Simulation summary

Compound  Symmetry  System  experimental value  Theory  Volume [Å³ per atom]
Cu1 O2 Zn1  Ima2, No. 46  -  -  SevenNet-0 (machine-learned potential)  12.1
Mg1 O3 Ti1  R3m, No. 160  -  Mg1 O3 Ti1 (R-3): volume 10.26 Å³/atom (diffraction)  PBE  12.1
Ca3 La3 Sn2  Pmmm, No. 47  (001) biaxial strain, ε = -4.5%  -  PBEsol  28.9
O5 Ta2  Pmm2, No. 25  -  O5 Ta2 (Pmmm): volume 12.73 Å³/atom (diffraction)  PET-OMat-S (machine-learned potential)  12.8
CsCl-type MgAg  -  under an applied pressure of 8 GPa  MgAg (Pm-3m) at ambient pressure: volume 18.16 Å³/atom (diffraction)  PBEsol+D3(BJ)  15.5
Bi1 Ge1 Sb3 Te7  P3m1, No. 156  -  -  rVV10  33.5
A7 Sb  -  -  volume 30.21 Å³/atom (299 K, diffraction)  PBE+D3  31.4
C4 Hf1 Mg1 Os2  P4mm, No. 99  -  -  PBE  12.2
D022 TiAl3  I4/mmm  -  -  PET-MAD-S 1.6 (machine-learned potential)  15.6
Mo3 S8 Ta1  Imm2, No. 44  (010) biaxial strain, ε = -2.25%  -  r²SCAN+D3(BJ)  17.5
Al1 Li2 Ru1  F-43m, No. 216  -  -  PBEsol  13.1
As2 Pb1 Sn1  R3m, No. 160  (0001) biaxial strain, ε = +1.6%  -  SevenNet-l3i5+D3(BJ) (machine-learned potential)  34.0
CsBaI3  Pnma  -  -  r2SCAN  50.8
Al4 Cu1 Pd1  P4/mmm, No. 123  -  -  MACE-MPA-0 (machine-learned potential)  17.1
S2 Se2 Ta1 W1  P3m1, No. 156  -  -  LDA  19.0
Ca2F3Cl  R3m  at 2 GPa  -  MACE-MPA-0 (machine-learned potential)  16.8
Ge6 Si1 Sn5  P3m1, No. 156  (11-20) biaxial strain, ε = -3%  -  PBEsol  26.2
rocksalt HgTe  -  -  HgTe (F-43m): volume 33.50 Å³/atom (diffraction)  r²SCAN+rVV10  27.8
Fe1 Mo1 Sn1  P6<sub>3</sub>/mmc, No. 194  (0001) biaxial strain, ε = -1%  -  PET-OMat-S (machine-learned potential)  15.6
Cd2 Se1 Te1  R-3m, No. 166  -  -  r²SCAN+rVV10  25.2
C1 Hf2 N2 Nb1  I4mm, No. 107  -  -  PBEsol  11.3
Ga1 In1 S2  P-6m2, No. 187  -  -  r²SCAN+rVV10  23.9
N1 Nb1  Fm-3m, No. 225  -  volume 10.47 Å³/atom (diffraction)  PET-MAD-S 1.6 (machine-learned potential)  10.8
Ge1 O4 Si1  Cmmm, No. 65  uniaxially strained by +0.75% along [100]  -  PET-MAD-S 1.6+D3(BJ) (machine-learned potential)  8.5
Co5 Ni1  P2/m, No. 10  (001) biaxial strain, ε = +0.75%  -  EAM (force field)  11.7
Ca1 Ni4 O8  R-3m, No. 166  (0001) biaxial strain, ε = -1.2%  -  CHGNet 0.3.0 (machine-learned potential)  12.0
InGa3As2Sb2  P3m1  +2.4% biaxial strain in the (0001) plane  -  PW91  29.5
Al4 As3 In1 P2  R3m, No. 160  uniaxially strained by +2% along [0001]  -  PET-OMAD-S (machine-learned potential)  23.1
Al8 Cu1 Ir2 Pt1  C222, No. 21  -  -  PBEsol  15.5
Na2Pt  P63/mmc  -  -  PBEsol  20.6
merenskyite (PdTe<sub>2</sub>)  -  -  volume 23.90 Å³/atom (113 K, diffraction)  PBE+D3(BJ)  23.8
V2C  P-3m1  -  V2C (Pbcn): volume 10.99 Å³/atom (diffraction)  PBE  10.9